Cd4Te3S (P-43m); GGA-PBE; electron effective mass: 0.06 electron masses
Sn<sub>3</sub>PbSi<sub>4</sub>C<sub>5</sub>Ge<sub>3</sub> (Pm); r²SCAN; computed band gap: 0.00 eV
InS, neutral S vacancy (V<sub>S</sub>) in a sheet, cell size N<sub>atoms</sub> = 36; GGA-PBE (remark: doubtful); ionization energy: 5.92 eV
InGa<sub>2</sub>Sb<sub>3</sub>Te<sub>9</sub>, freestanding sheet; PET-OMat-S (machine-learned potential); formation energy: -0.16 eV per atom
CaMgAsBr (Pmm2), Te substituting for As, 1 in 8; GGA-PBE; lattice constant a: 4.714 Å; lattice constant b: 4.815 Å; lattice constant c: 5.959 Å; mean distance from the doped site to its 4 nearest neighbours: 2.955 Å; change in volume per atom: 0.919 %
WP (110) surface (I4<sub>1</sub>md), 3.4 Å thick film; SevenNet-l3i5 (machine-learned potential); surface energy: 1.84 J/m²
AlIn3Ga4As8 (R3m); GGA-PBE (remark: doubtful: it includes the strain energy of another functional's geometry); energy of mixing from InGaAs2 and AlGaAs2 in the R3m structure: 3.560 meV/atom
Sn<sub>3</sub>S<sub>5</sub>Se (P3m1); r²SCAN; computed widest gap near the Fermi level: 1.103 eV; computed gap between filled and empty levels: 1.103 eV
SiO2 (P1), Al substituting for Si (site 3 of 4), 1 in 16; GGA-PBEsol; net spin moment of the cell: 0.999 μB; largest spin moment on one atom: 0.282 μB
ordered Na<sub>2</sub>MgSe<sub>1.5</sub>S<sub>0.5</sub> (Fmm2); GGA-PBEsol; bulk modulus: 25 GPa
TiNbCo<sub>4</sub> (F-43m), neutral H interstitial defect (H<sub>i</sub>), 24-site supercell, all Δμ = 0 relative to the elemental phases; SevenNet-0 (machine-learned potential); formation energy: 0.10 eV
CuAl2-type CrSb<sub>2</sub> (101) surface, 6.5 Å thick film; LDA; computed band gap: 0.00 eV; vs experimental value: bulk CrSb2 (Pnnm): band gap 0.16 eV (300 to 550 K, thermal gap, resistivity versus temperature)
WO<sub>3</sub> (Pm-3m); r²SCAN; volume: 13.7 Å³ per atom; vs experimental value: WO3 (P21/c): volume 13.24 Å³/atom (diffraction)
face-centered cubic Pt (001) surface, 13.7 Å thick film; GGA-PBEsol; density of states within about 0.2 eV of the Fermi level: 1.890 states/eV per atom
Si2GeSn (P3m1), (11-20) surface, 8.2 Å film, hydrogen-capped; GGA-PBE; distance between the film's outermost nuclei other than H: 6.371 Å; shortest distance between two atoms other than H: 2.426 Å
AgCuAl3 (P3m1), (11-20) surface, 6.4 Å film; PET-MAD-S 1.6 (machine-learned potential); surface energy: 1.03 J/m²
body-centered cubic K (111) surface, 21.4 Å thick film; PBE+D2; density of states within about 0.2 eV of the Fermi level: 0.868 states/eV per atom
Mg<sub>2</sub>SnS<sub>3</sub> (010) surface (Immm), 8.2 Å thick film; optB86b-vdW; ionization energy: 4.53 eV
Rh3Al (P63/mmc), (0001) surface, 6.5 Å film; LDA; density of states within about 0.2 eV of the Fermi level: 1.353 states/eV per atom
ordered Cd<sub>0.25</sub>Mg<sub>0.75</sub>Se<sub>0.25</sub>Te<sub>0.75</sub> (Pmm2), Ga substitutional on Mg (Ga<sub>Mg</sub>) (next to 1 Se and 3 Te), 1 out of 12; r2SCAN0 (remark: doubtful); net spin moment of the cell: 1 μB
ordered Al<sub>0.625</sub>In<sub>0.125</sub>Ga<sub>0.25</sub>P<sub>0.75</sub>As<sub>0.25</sub> (P1); r2SCAN+rVV10 (remark: doubtful: it includes the strain energy of another functional's geometry); energy of mixing from In3GaP3As and Al3GaP3As in the Cm structure: 5.908 meV/atom
WSn3S8 (R-3m), neutral S interstitial, 24-atom cell, from the pure elements; PET-MAD-S 1.6 (machine-learned potential); formation energy: 1.20 eV
In2ScAlO4 (P-3m1), neutral In-on-Sc antisite, 32-atom cell; GGA-PBE; mean outward shift of the defect site's first shell of neighbours: 0.067 Å; largest shift of a host atom: 0.067 Å
Fe<sub>2</sub>PtPd (110) surface (Pmmm), 8.7 Å thick film; LDA; work function: 5.31 eV